Q: What does GFN1-xTB (tight binding) give for Bi₂Se₃ in Pnma (biaxially strained by -2.4% in the (010) plane)?
A: The average volume per atom is 24.6 Å3/atom.
In the lab, unstrained Bi2Se3 (Pnma) shows a volume of 28.11 Å³/atom (diffraction).

Task: estimate the GGA-PBEsol result for Ti₄AlC₂As in P-6m2 (uniaxially strained by +3% along [1-100]).
Answer: average volume per atom 13.4 Å3/atom

Q: What does PBE+D3(BJ) give for AlB₂N₃ in P3m1?
A: The average volume per atom is 8.8 Å3/atom.

Q: What does rigid-ion Morse (force field) give for Sn₂GeSiO₈ in P2/m (biaxially strained by +2.25% in the (001) plane)?
A: The average volume per atom is 10.6 Å3/atom.

Task: estimate the PET-MAD-S 1.6 (machine-learned potential) result for ordered Ta₀.₅Nb₀.₅N in Pmmn.
Answer: average volume per atom 10.7 Å3/atom

Task: estimate the GGA-PBE result for NbMnFe4 in P-6m2.
Answer: average volume per atom 12.7 Å3/atom

Task: estimate the GGA-PBE result for rhombohedral perovskite BiAlO₃.
Answer: average volume per atom 11.4 Å3/atom

Q: What does vdW-DF-cx give for Ge₅Si in I-4m2?
A: The average volume per atom is 23.2 Å3/atom.

Q: What does PET-OMat-S (machine-learned potential) give for Zr₅CuSn₃ in P6₃/mcm (uniaxially strained by +1.5% along [0001])?
A: The average volume per atom is 21.5 Å3/atom.

Q: What does PET-OMat-S (machine-learned potential) give for Mg₃B₂O₆ in Pnnm (biaxially strained by -4.5% in the (010) plane)?
A: The average volume per atom is 9.0 Å3/atom.
Experiment gives unstrained Mg3B2O6 (Pnnm) a volume of 9.29 Å³/atom (diffraction).

Task: estimate the r²SCAN result for CeCdCuO₄ in I4mm.
Answer: average volume per atom 12.5 Å3/atom

Task: estimate the GGA-PBEsol result for ScInO₃ in R32 (uniaxially strained by +0.5% along [1-100]).
Answer: average volume per atom 12.2 Å3/atom

Q: What does PET-MAD-S 1.6 (machine-learned potential) give for Y3CF5 in P-62m?
A: The average volume per atom is 14.4 Å3/atom.

Task: estimate the GGA-PBE result for ZnPbSSe in P3m1 (at p = 1.5 GPa).
Answer: average volume per atom 28.1 Å3/atom

Task: estimate the GGA-PBEsol result for NiAl in R-3m (CuPt-type starting geometry).
Answer: average volume per atom 12.2 Å3/atom
In experiments on NiAl (Pm-3m), the volume is 11.96 Å³/atom (diffraction).

Task: estimate the GGA-PBE result for vacancy-ordered double perovskite Rb₂SnCl₆ in Fm-3m.
Answer: average volume per atom 31.5 Å3/atom
In experiments on it, the volume is 28.94 Å³/atom (diffraction).